- Hf3Zr4Pb [Pmm2]: LDA density of states within about 0.2 eV of the Fermi energy 0.989 states/eV per atom
- As1 Bi1 Nb1 Ta1 [Imm2]: PBE density of states within about 0.2 eV of the Fermi energy 0.296 states/eV per atom, avg. Fermi velocity vF 3.771 10⁵ m/s
- VTaSe4 [P-6m2], +0.8% biaxial strain in the (0001) plane: PBE+rVV10L density of states within about 0.2 eV of the Fermi energy 0.646 states/eV per atom, degree of spin polarisation around EF -25.11 %, highest spin moment of any atom 0.874 Bohr magnetons
- Cr2HfZrN4 (chromium hafnium zirconium nitride) [P2/m]: PBE density of states within about 0.2 eV of the Fermi energy 0.231 states/eV per atom, degree of spin polarisation around EF -81.51 %, highest spin moment of any atom 2.192 Bohr magnetons
- Co3 Ge2 Si1 Ti3 [P-6]: r2SCAN+rVV10 density of states within about 0.2 eV of the Fermi energy 0.697 states/eV per atom
- SnSi3C2Ge2 [Amm2], at 1.5 GPa: PBE+D3 density of states within about 0.2 eV of the Fermi energy 0.204 states/eV per atom
- Ge1 Si1 W1 [I4mm], at 12 gigapascals: LDA density of states within about 0.2 eV of the Fermi energy 0.133 states/eV per atom
- intermetallic NbAu [P4/nmm]: rSCAN density of states within about 0.2 eV of the Fermi energy 0.615 states/eV per atom
- intermetallic Nb3Ta3PtAl [R3]: PBEsol density of states within about 0.2 eV of the Fermi energy 1.333 states/eV per atom
- As1 Ga1 In3 N3 [Pm], uniaxial [100] strain of -3.6%, laterally clamped: LDA density of states within about 0.2 eV of the Fermi energy 0.108 states/eV per atom, strain energy Es 16.15 meV atom⁻¹, uniaxial stress σ (positive in tension) -8.772 GPa
- rock salt YS: LDA density of states within about 0.2 eV of the Fermi energy 0.415 states/eV per atom, avg. Fermi velocity vF 9.550 10⁵ m/s
- Si4C3Ge [P3m1]: vdW-DF-cx density of states within about 0.2 eV of the Fermi energy 0.219 states/eV per atom
- intermetallic CoAl2 [Cmmm]: WC density of states within about 0.2 eV of the Fermi energy 0.424 states/eV per atom
- As1 Ba1 P1 Zn2 [P4mm]: BLYP density of states within about 0.2 eV of the Fermi energy 0.041 states/eV per atom
- Zr2CrB2 (zirconium chromium boride) [P4/mbm], ferromagnetic (100) planes stacked antiferromagnetically: PBE density of states within about 0.2 eV of the Fermi energy 0.713 states/eV per atom, highest spin moment of any atom 0.746 Bohr magnetons, energy relative to the FM-initialized state 5.80 meV per Cr atom
- cubic Laves phase ScCo2: PBE density of states within about 0.2 eV of the Fermi energy 1.130 states/eV per atom, degree of spin polarisation around EF -46.73 %, highest spin moment of any atom 1.075 Bohr magnetons
- As1 Ga3 Sb2 [P3m1], +1.5% (0001) biaxial strain: PBE density of states within about 0.2 eV of the Fermi energy 0.039 states/eV per atom
- LaB2 [P6/mmm], +3% biaxial strain in the (11-20) plane: PBE density of states within about 0.2 eV of the Fermi energy 0.533 states/eV per atom, avg. Fermi velocity vF 5.580 10⁵ m/s, half-trace of the in-plane stress tensor (compression negative) 1.399 GPa
- TaZrCu [I4mm]: PBEsol density of states within about 0.2 eV of the Fermi energy 0.926 states/eV per atom, GH 33.57 GPa, polycrystalline Young's modulus (Hill) 93.68 GPa, C11 177.7 GPa, C12 128.5 GPa, C13 126.2 GPa
- S1 Se1 Sn1, two-dimensional (2D) nanosheet, fixed WSSe cell: r²SCAN density of states within about 0.2 eV of the Fermi energy 0.599 states/eV per atom
- Hf4Ta3 [Imm2], at 3 GPa: LDA density of states within about 0.2 eV of the Fermi energy 1.260 states/eV per atom
- GaInN2 (gallium indium nitride) [P4/mmm]: LAK (remark: doubtful: the average over energy may be far from the value at the Fermi level itself, and can even change the other way) density of states within about 0.2 eV of the Fermi energy 0.047 states/eV per atom
- K2TaCl6 (potassium tantalum chloride) [Fm-3m]: r²SCAN density of states within about 0.2 eV of the Fermi energy 0.805 states/eV per atom
- TaC (tantalum carbide) [F-43m]: PBE density of states within about 0.2 eV of the Fermi energy 0.355 states/eV per atom, avg. Fermi velocity vF 6.993 10⁵ m/s
- Ir2PtNi [Pmmm]: LDA density of states within about 0.2 eV of the Fermi energy 1.312 states/eV per atom, avg. Fermi velocity vF 2.973 10⁵ m/s
- Mg1 P2 Si1 [R-3m]: SCAN density of states within about 0.2 eV of the Fermi energy 0.309 states/eV per atom, avg. Fermi velocity vF 5.873 10⁵ m/s
- L12 Pd3Fe [Pm-3m]: PBEsol density of states within about 0.2 eV of the Fermi energy 0.851 states/eV per atom, avg. Fermi velocity vF 3.052 10⁵ m/s, degree of spin polarisation around EF -44.15 %, highest spin moment of any atom 3.311 Bohr magnetons [observed: ordered moment 3 μB (for Fe, neutron diffraction)]
- S3 Se1 Ti1 W1 [P3m1]: PBE (remark: doubtful) density of states within about 0.2 eV of the Fermi energy 0.254 states/eV per atom
- NbTaGe2 (niobium tantalum germanide) [P4/mmm]: PBEsol density of states within about 0.2 eV of the Fermi energy 0.705 states/eV per atom, avg. Fermi velocity vF 4.938 10⁵ m/s
- VN (vanadium nitride) [P63/mmc], -0.5% (0001) biaxial strain: LDA density of states within about 0.2 eV of the Fermi energy 0.376 states/eV per atom, avg. Fermi velocity vF 2.807 10⁵ m/s
- intermetallic MoAl2 [P4/mmm]: PBE density of states within about 0.2 eV of the Fermi energy 0.503 states/eV per atom, avg. Fermi velocity vF 4.162 10⁵ m/s
- MgZnSe2 (magnesium zinc selenide) [P4/mmm], shear strain of +2.25% between the [110] and [001] directions: PBE (remark: doubtful) density of states within about 0.2 eV of the Fermi energy 0.139 states/eV per atom